compound & space group & system & lab value & method & remark & result \\
\hline
CaF6Mn & C2/m & (010) face, d_slab = 11.4 Å & - & DFT-PBEsol & doubtful: the result may have an error that comes from the set-up or the analysis & highest spin moment of any atom 2.456 μB \\
hexagonal Gd2O3 & P-3m1 & (11-20) face, d_slab = 7.4 Å & - & DFT-PBEsol & - & highest spin moment of any atom 6.826 μB \\
In2GaAl3P6 & P3m1 & neutral P vacancy (site 1 of 6), 36-atom cell & - & MGGAC & - & highest spin moment of any atom 0.148 μB \\
orthorhombic NiO3Y perovskite & - & Pd_{Y}, 1 of 8 replaced & - & DFT-HSE06 & doubtful: the cells may differ in a second way, such as a distortion that only some of them made, so their differences needn't come from the stated change & highest spin moment of any atom 1.576 μB \\
CoLa2O6Pt & P2_1/c & - & ordered moment 2.8 μB (monoclinic double perovskite, for Co, 12 K, neutron powder diffraction) & DFT-HSE06 & - & highest spin moment of any atom 2.607 μB \\
orthorhombic perovskite O3ScV & - & (001) face, d_slab = 7.5 Å & - & DFT-PBEsol & - & highest spin moment of any atom 1.552 μB \\
ClO3SeTm & Pnma & - & - & HISS & - & highest spin moment of any atom 1.971 μB \\
CsSSe2V & P-1 & (010) face, d_slab = 13.1 Å & - & r2SCAN+rVV10 & - & highest spin moment of any atom 1.439 μB \\
SrCuNiF6 & C2 & (100) surface, 8.1 Å film & - & r2SCAN+rVV10 & - & highest spin moment of any atom 1.748 μB \\
Cl2CoO8 & R-3 & - & - & r2SCAN+rVV10 & - & highest spin moment of any atom 2.661 μB \\
Ba2LaO3RuS3 & Fmm2 & - & - & HISS & - & highest spin moment of any atom 1.843 μB \\
Ba3Mn2O9W & P-3m1 & - & - & r2SCAN0 & - & highest spin moment of any atom 3.813 μB \\
Br2Cl4KV2 & C2 & - & - & DFT-HSE06 & - & highest spin moment of any atom 2.627 μB \\
Cl6Cr2In & P-31m & (11-20) face, d_slab = 9.3 Å & - & DFT-PBEsol & - & highest spin moment of any atom 3.202 μB \\
orthorhombic CrGdO3 & - & (100) face, d_slab = 11.0 Å & - & DFT-HSE06 & not the ground state & highest spin moment of any atom 6.943 μB \\
FOV & P4_12_12 & (001) face, d_slab = 12.1 Å & - & DFT-r2SCAN & - & highest spin moment of any atom 1.744 μB \\
fergusonite GdNbO4 & - & - & - & OFR2 & - & highest spin moment of any atom 6.648 μB \\
thortveitite-type Co2O7P2 & - & (110) face, d_slab = 15.0 Å & - & DFT-PBEsol & doubtful: the cell isn't fully relaxed & highest spin moment of any atom 2.586 μB \\
Ba2LaRuO6 & P-1 & Ra substituting for La, 1 in 4 & - & DFT-r2SCAN & not the ground state; doubtful: differences from other cells or methods may come from unequal k-meshes, smearings or other settings & highest spin moment of any atom 1.679 μB \\
NiBi2O6 & P42/mnm & - & - & DFT-r2SCAN & doubtful & highest spin moment of any atom 1.615 μB \\
Bi2O2Se & I4/mmm & Cd_{Bi}, 1 of 10 replaced & - & r2SCAN+D4 & - & highest spin moment of any atom 0.192 μB \\
Ba2La2NiO12Te2 & R-3 & - & - & DFT-r2SCAN & - & highest spin moment of any atom 1.691 μB \\
La3MoO6 & R-3 & V_{Mo}^{0} (site 1 of 2), calculated in a cell of 40 atoms & - & DFT-r2SCAN & not the ground state & highest spin moment of any atom 1.703 μB \\
CrSCl & P3m1 & - & - & r2SCAN+rVV10 & - & highest spin moment of any atom 2.915 μB; local orbital moment on the most magnetic species -0.013 μB \\